HSE06 predicts that alpha-sodium manganese dioxide has a calculated bandgap of 3.81 eV.
HSE06 gives Zr3O4Te2 [P4/nmm, #129] a calculated bandgap of 1.37 eV.
HSE06 gives Sb2TeI [R-3m, #166] a calculated bandgap of 0.50 eV.
HSE06+D3 predicts that HgInGaSe4 [I-4, #82] has a calculated bandgap of 1.72 eV.
HSE06 predicts that BaSF [Cmce, #64] has a calculated bandgap of 2.93 eV. In experiments on BaSF (C2/m), the band gap is 2.7 eV (optical reflectance).
DD-r²SCANH with spin-orbit coupling gives SrSb2O6 [P63/mcm] a calculated bandgap of 6.37 eV. As measured, SrSb2O6 (P-31m) has a band gap of 5.0 eV (powder, optical).
r2SCAN predicts that K2SiTe3 [Cmc21] has a calculated bandgap of 1.80 eV.
r²SCAN+U predicts that CsCo2F7 [Pmma] has a calculated bandgap of 2.51 eV.